Calculations on orthorhombic Nb4Zn2AgAl6Si3 in Pmm2 with PBE yield an E_f of -0.26 eV/atom. With PBEsol, we obtain for scheelite-type AgReO4 (remark: doubtful: it includes the strain energy of another functional's geometry) an E_f of -1.24 eV/atom. Experimentally, it has a formation enthalpy of -735.8 kJ/mol (evaluated thermochemical data). Calculations on monoclinic Al5NbC6 in C2/m with r²SCAN (remark: doubtful: it includes the strain energy of another functional's geometry) yield an E_f of 0.21 eV/atom. With r²SCAN+rVV10+SOC, we obtain for WMoN2 in P3m1 an E_f of -0.21 eV/atom. Calculations on a two-dimensional structure of tetragonal Ti2CTe2 in I4/mmm (1 ML) with PET-MAD-S 1.6 (machine-learned potential) (remark: doubtful: it includes the strain energy of another functional's geometry) yield an E_f of -0.61 eV/atom. With SevenNet-l3i5 (machine-learned potential), we obtain for MgBe3O4 in Cm an E_f of -2.59 eV/atom. With revTPSS, we obtain for a two-dimensional structure of monoclinic ZrSn3S8 in C2/m (1 ML) (remark: doubtful: it includes the strain energy of another functional's geometry) an E_f of -0.71 eV/atom. With LDA, we obtain for Li4AlTaO6 in Amm2 (remark: doubtful: it includes the strain energy of another functional's geometry) an E_f of -2.73 eV/atom. With SevenNet-l3i5 (machine-learned potential), we obtain for orthorhombic PdNiGe2 in Pmn2_1 an E_f of -0.36 eV/atom. With MACE-MPA-0 (machine-learned potential), we obtain for cubic ordered Al0.75In0.25N in Pm-3m an E_f of -0.65 eV/atom. Calculations on monoclinic ordered Ta0.5Nb0.5C in C2/m with PBEsol yield an E_f of -0.67 eV/atom. Calculations on orthorhombic SnGePI in Pmn2_1 with LDA (remark: doubtful: it includes the strain energy of another functional's geometry) yield an E_f of -0.29 eV/atom.